{"formula": "La2Y", "sg": "Cmcm", "xc": "r2SCAN", "maximum local magnetic moment [μ_B]": 0.10, "net magnetization [T]": 0.00, "absolute spin polarisation at the Fermi level [%]": 0.00, "lowest energy among non-FM spin configurations, referenced to FM [meV per magnetic atom]": -6}
{"formula": "VMoO5", "sg": "P4/n", "xc": "r2SCAN+rVV10", "maximum local magnetic moment [μ_B]": 0.62, "net magnetization [T]": 0.00, "lowest energy among non-FM spin configurations, referenced to FM [meV per magnetic atom]": -20, "experiment": "ordered moment 0.41 μB (for V, 2 K, neutron powder diffraction)"}